Simulation summary

Compound & Space group & Case & Theory & Remark & Result & measured \\
\hline
ordered Sc0.5Ga0.5N & R-3m, rhombohedral & - & PET-MAD-S 1.6 (machine-learned potential) & - & volume 10 Å³/atom & - \\
TaNbP2 & P1 & - & DFT (PBE) & doubtful: it includes the strain energy of another functional's geometry & energy relative to the C2 order -0.245 meV/atom & - \\
half-Heusler MgAuSn & - & - & PBE+D3(BJ) & - & calculated band gap 0.0 eV & - \\
Pt3TeSe5 & P3m1, trigonal & +4.5% biaxial strain in (0001), no Poisson relaxation & DFT (PBE) & doubtful: the average over energy may be far from the value at the Fermi level itself, and can even change the other way & density of states within about 0.2 eV of the Fermi level 0.290 states/eV per atom & - \\
indium gallium aluminum phosphide InGaAlP3 & P3m1, trigonal & +1% (0001) biaxial strain & DFT (PBEsol) & doubtful & static dielectric constant 13 & - \\
molybdenum iridium nickel silicide Mo2Ir2NiSi4 & P3m1, trigonal & - & MACE-MPA-0 (machine-learned potential) & - & volume 16 Å³/atom & - \\
ordered In0.5Ga0.5As & P3m1, trigonal & - & DFT (PBEsol) & - & formation energy -0.2 eV/atom & - \\
NbSeS & - & nanosheet & DFT (PBEsol) & - & density of states within about 0.2 eV of the Fermi level 0.891 states/eV per atom & - \\
TiWS3Se & P3m1 & - & PBE+D3(BJ) & - & density 6.120 g/cm³; mean distance to the nearest neighbour 2.435 Å; lattice constant a 3.256 Å; lattice constant c 12.02 Å; mean distance from the Ti site to its 6 nearest neighbours 2.414 Å & - \\
ordered Sn0.25Si0.75C & P3m1, trigonal & - & DFT (PBEsol) & - & volume 12 Å³/atom & - \\
antimony oxysulfide & - & nanosheet, uniaxially strained in-plane by +4.8%, normal to a shortest lattice vector & r2SCAN meta-GGA & - & ionization potential 5.6 eV & - \\
GeSi5C6 & P3m1 & - & DFT (PBE) & - & volume 11 Å³/atom & - \\
AlBAs2 & Cm, monoclinic & - & DFT (PBEsol) & - & density 4.374 g/cm³; mean distance to the nearest neighbour 2.173 Å; lattice constant a 12.12 Å; lattice constant b 3.641 Å; lattice constant c 6.542 Å; β of the conventional cell 99.07 ° & - \\
titanium germanide TiGe & P63/mmc, hexagonal & B4-type starting model & PET-OMAD-S (machine-learned potential) & - & volume 21 Å³/atom & - \\
ordered CdCl1.5Br0.5 & P3m1, trigonal & - & PBE+D3(BJ) & - & formation energy -1.2 eV/atom & - \\
SnSi5C4Ge2 & P3m1 & - & GFN1-xTB (tight binding) & - & density of states within about 0.4 eV of the Fermi level 0.090 states/eV per atom; shear modulus (Hill average) 57.85 GPa; Young's modulus (Hill average) 150.5 GPa; elastic constant C11 210.5 GPa; elastic constant C12 68.44 GPa; elastic constant C13 79.55 GPa & - \\
ruthenium cobalt nickel silicide RuCo2NiSi4 & R-3m, rhombohedral & -1.2% [11-20] uniaxial strain & DFT (PBE) & - & lattice constant c 19.84 Å; density 7.101 g/cm³; mean distance to the nearest neighbour 2.413 Å; shortest distance from Si to its first shell of neighbours 2.396 Å; longest distance from Si to its first shell of neighbours 2.959 Å; mean transverse strain 0.464 % & - \\
KLi3GeO4 & P-1, triclinic & -0.5% (001) biaxial strain & DFT (PBEsol) & - & longest distance from Ge to its first shell of neighbours 1.846 Å; strain normal to the (001) plane 0.303 % & - \\
calcium vanadium oxide Ca5V3O12 & P-1, triclinic & - & PBE+U & - & volume 12 Å³/atom & - \\
ordered Ga1.5Al0.5NP & Cm, monoclinic & under +2.25% shear between [010] and [100] & DFT-LDA & - & density of states within about 0.2 eV of the Fermi level 0.084 states/eV per atom & - \\
As2Sb2SeTe5 & - & sheet & HSE06 hybrid DFT & doubtful & electron affinity 4.3 eV & - \\
intermetallic PdAgCuBi & P3m1, trigonal & cell parameters taken from PdAgCuIn & DFT (PBE) & doubtful & mean Fermi velocity 7.866 10⁵ m/s & - \\
SrAgSF & P4/nmm, tetragonal & -2.4% [001] uniaxial strain & DFT (PBEsol) & - & lattice constant a 4.070 Å; lattice constant c 8.700 Å; density 5.681 g/cm³; mean distance to the nearest neighbour 2.547 Å; shortest distance from F to its first shell of neighbours 2.460 Å; longest distance from F to its first shell of neighbours 2.460 Å & unstrained SrAgSF (P4/nmm): a = 4.059 Å \\
ordered Si0.5Ge0.5 & P-6m2, hexagonal & -1% (10-10) biaxial strain & Tersoff (force field) & without LO-TO splitting & highest zone-center phonon 515 cm-1 & Si0.5Ge0.5 (diamond-type random alloy, Fd-3m): highest zone-centre phonon = 490 cm⁻¹ (film, 300 K, Raman scattering) \\
cadmium manganese telluride CdMn5Te6 & C2/m, monoclinic & - & WC & - & magnetic moment 1.7 μB/atom & - \\
zinc monosulfide & P63/mmc, hexagonal & NiAs-type starting geometry & DFT-LDA & - & volume 16 Å³/atom & ZnS (16-layer polytype, P63mc): volume = 19.78 Å³/atom (diffraction) \\
marcasite FeTe2 & Pnnm & - & DFT-LDA & - & volume 20 Å³/atom & volume = 21.44 Å³/atom (diffraction) \\
ordered Sr2AsCl0.2Br0.8 & R-3m, rhombohedral & cell parameters taken from Ba10As5ClBr4 & DFT (PBEsol) & - & calculated band gap 1.2 eV & - \\
ordered TlCl0.5I0.5 & Amm2, orthorhombic & [100] axis strained by -4.5%, remaining dimensions unchanged & MACE-MPA-0 (machine-learned potential) & without LO-TO splitting & highest zone-center phonon 112 cm-1 & - \\
hafnium molybdenum nitride HfMoN2 & P-6, hexagonal & +2% [0001] uniaxial strain & WC & - & density of states within about 0.4 eV of the Fermi level 0.205 states/eV per atom; energy relative to the unstrained cell 7.456 meV/atom; uniaxial stress, positive in tension 10.25 GPa & - \\
NbTi2C2Si & P-6m2 & - & r2SCAN meta-GGA & - & volume 12 Å³/atom & - \\
SiC & P3m1 & at 3 GPa & RPBE & - & hole mass (harmonic mean over directions) 0.563 m_e & SiC (4H, P63mc) at ambient pressure: hole mass = 1 m_e (density-of-states) \\